First-principles data

SCAN gives the (001) surface of AlTaO4 (space group P2/c) (4.9 Å film) a computed smallest direct gap of 3.119 eV.
PBE+D3 predicts that GaAlO3 (space group R3m, No. 160) has a computed smallest direct gap of 1.929 eV. Experimentally, GaAlO3 (alloy, R-3c) has a band gap of 6.45 eV (film, XPS energy-loss onset).
DFT-PBEsol predicts that BiSeI (space group Pnma, No. 62) has a computed smallest direct gap of 1.429 eV. When BiSeI (Pnma) is measured, the smallest direct gap is 1.39 eV (film, room-temperature photoluminescence peak).
HSE06@PBE gives a (010)-oriented surface of Al6As5P (space group Cm, No. 8) (12.1 Å film) a computed smallest direct gap of 2.260 eV.
RPBE predicts that the (100) surface of beta-Ga2O3 (space group C2/m) (17.9 Å film) has a computed smallest direct gap of 2.337 eV. Experiment gives bulk Ga2O3 (β, C2/m) a smallest direct gap of 4.9 eV (ARPES).
HSE06@PBE gives K2Se3 (space group Cmc21) a computed smallest direct gap of 1.408 eV.
HSE06@PBE predicts that CdZnO2 (space group Pmn2_1, No. 31) has a computed smallest direct gap of 1.558 eV.
DFT-HSE06 predicts that the (110) surface of anatase-type ZrO2 (space group I41/amd) (7.1 Å film) has a computed smallest direct gap of 4.789 eV. Experimentally, bulk ZrO2 (monoclinic, P21/c) has a smallest direct gap of 5.3 eV (electron energy loss spectroscopy).
HSEsol gives a (100)-oriented surface of InGa2As3 (space group Imm2, No. 44) (8.1 Å film) a computed smallest direct gap of 1.754 eV.
revPBE+D3(BJ) gives a (11-20)-oriented surface of ilmenite-type LiAsO3 (space group R-3, No. 148) (7.2 Å film) a computed smallest direct gap of 2.741 eV.
HSE06@PBE gives the (100) surface of orthorhombic MgGeN2 (space group Pna21) (13.7 Å film) a computed smallest direct gap of 2.738 eV. In the lab, MgGeN2 (Pna21) shows a band gap of 4.28 eV (film, optical transmittance).
DFT (LDA) predicts that Cs2NaScF6 (space group Fm-3m) has a computed smallest direct gap of 7.111 eV.